Simulation summary

Crystal; Space group; System; lab value; Functional; Mean atomic volume [A^3/atom]
L21 NbRu₂Al; -; +0.8% uniaxial deformation along [001]; unstrained NbRu2Al (Fm-3m): volume 14.43 Å³/atom (diffraction); SevenNet-0 (machine-learned potential); 14.9
molybdenum mononitride; R3m, No. 160; -; MoN (P63mc): volume 10.01 Å³/atom (diffraction); r2SCAN-L; 10.1
PbSi₈C; R3m, No. 160; -; -; GGA-PBEsol; 19.5
TlOCl; Pmmn; -; -; r2SCAN+rVV10; 20.9
NiCu₃Ag₂; P3̄m1, No. 164; -; -; PET-OMAD-S (machine-learned potential); 13.1
BaSr3Te4; P4/mmm; -; -; r2SCAN+D4; 39.0
LaIn₂; Fd3̄m, No. 227; -; -; HSE; 27.3
hafnon (hafnium silicate); -; +0.5% uniaxial deformation along [001]; unstrained HfSiO4 (I41/amd): volume 10.73 Å³/atom (diffraction); r²SCAN; 10.8
InGa₂AsBi₂; I4̄m2, No. 119; -; -; r²SCAN; 30.7
alpha-tin; -; +2% (111) biaxial strain; unstrained Sn (Fd-3m): volume 34.19 Å³/atom (diffraction); mBEEF; 36.4
Pt₆Zn₂N; Fm3̄m, No. 225; -; -; r2SCAN-L; 14.8
Pd₈Te; I4/mmm, No. 139; +2% uniaxial deformation along [001]; -; PET-OMat-S (machine-learned potential); 16.0